Within WC, Zr3TiS8 (R-3m) is found to have a volume per atom of 21.7 Å³/atom. Within BLYP, Zn2SnSiP4 (I-4) is found to have a volume per atom of 22.8 Å³/atom. Within r²SCAN+rVV10, MoWOF8 (Cm) is found to have a volume per atom of 14.9 Å³/atom. Hf3Si5C8 (P3m1) was studied in PET-MAD-S 1.6 (machine-learned potential), where its volume per atom equals 12.4 Å³/atom. Within DFT-PBEsol, PbZn4SeTe4 (R3m) is found to have a volume per atom of 29.5 Å³/atom. Within r²SCAN+D3(BJ)-ATM, YBiV2O8 (I-4m2) is found to have a volume per atom of 13.7 Å³/atom. InGa3P3Bi (R3m) was studied in GFN1-xTB (tight binding), where its volume per atom equals 26.2 Å³/atom. K2MgCdAs2 (P-4m2) was studied in DFT-PBEsol, where its volume per atom equals 26.5 Å³/atom. AgCNS (Pnnm) (+1.5% biaxial strain in the (001) plane) was studied in DFT-r2SCAN, where its volume per atom equals 20.4 Å³/atom. In experiments on unstrained AgCNS (Pnnm), the volume is 20.16 Å³/atom (diffraction). Within PET-MAD-S 1.6 (machine-learned potential), dilithium oxide (Li2O) (P4_2/mnm) is found to have a volume per atom of 9.4 Å³/atom. Experimentally, Li2O (Fm-3m) has a volume of 8.19 Å³/atom (diffraction). Within DFT (LDA), Ba2SrSc (P4mm) is found to have a volume per atom of 41.9 Å³/atom. Within DFT-HSE06, Mo2RuAl9 (P312) is found to have a volume per atom of 14.9 Å³/atom.